Computed values

| crystal | space group | case | measured | functional | remark | result |
|---|---|---|---|---|---|---|
| C14 HfAl2 | - | neutral Hf vacancy (V_Hf), 36-site supercell, μ_Hf at the Hf-rich limit | - | r2SCAN | - | defect formation enthalpy ΔHf 3.09 eV |
| monoclinic HfTiO4 | P21/m, no. 11 | - | HfTiO4 (orthorhombic alpha-PbO2 type, disordered, Pbcn): formation enthalpy = -2034 kJ/mol (powder, 298 K, oxide-melt solution calorimetry with tabulated oxide enthalpies) | PBE | doubtful: it includes the strain energy of another functional's geometry | E_form -3.27 eV per atom |
| litharge (PbO) | - | 2D slab, 2L | - | rev-vdW-DF2 | - | E_vac − E_CBM 2.48 eV |
| monoclinic WAs2 | C2/m, no. 12 | - | - | PBEsol | - | mean atomic volume 16.7 Å³/atom |
| trigonal ThHf2O6 | P-31m, no. 162 | neutral O vacancy (V_O), simulation box of 27 atoms | - | HSE06 | - | computed largest spacing between adjacent energy levels near the Fermi level 3.512 eV; computed E_LUMO − E_HOMO 2.042 eV |
| tetragonal Ba2TiNbO6 | P4/mmm, no. 123 | - | - | PBE | - | unit-cell edge length a 4.075 angstrom; unit-cell edge length c 8.143 angstrom |
| Hf2ZrSeS5 | - | sheet | - | r2SCAN | - | average in-plane Young's modulus of the sheet 80.46 N/m |
| tetragonal Y2Pd2Pb | P4/mbm, no. 127 | (100) facet, 7.7-Å-thick slab | - | rev-vdW-DF2 | doubtful | electronic density of states near the Fermi level (within about 0.2 eV) 0.676 states/eV per atom |
| Bi3Se4 | - | S-on-Se substitution (S_Se) (3-fold site) in a sheet, 1 in every 16 substituted | - | LDA | - | electronic density of states near the Fermi level (within about 0.4 eV) 0.316 states/eV per atom |
| hexagonal MoP | P63/mmc, no. 194 | neutral Mo vacancy (V_Mo) (site 1 of 2), simulation box of 32 atoms | - | LAK | - | electronic density of states near the Fermi level (within about 0.4 eV) 0.382 states/eV per atom |
| monoclinic ZrSnHf2Si2O12 | C2, no. 5 | - | - | r2SCAN | - | average electron effective mass 0.86 mₑ |
| triclinic Mg4Si3GeN8 | P1, no. 1 | - | - | PBE | - | directional harmonic mean hole mass ⟨1/mh*⟩⁻¹ 1.595 mₑ; mixing enthalpy with respect to Pna21 MgGeN2 and Pna21 MgSiN2 4.205 meV per atom |